| Formula | Symmetry | experiment | Method | low-frequency dielectric constant |
|---|---|---|---|---|
| Sr3SiO5 | P4/ncc | - | r2SCAN0 | 12.2 |
| Sc2O3 | Amm2 | Sc2O3 (Ia-3): static permittivity 14 | r²SCAN | 12.5 |
| SrGe₃Se₄ | R3m | - | B3LYP | 10.9 |
| lutetium borate | P6₃/m | - | PBE0 | 7.7 |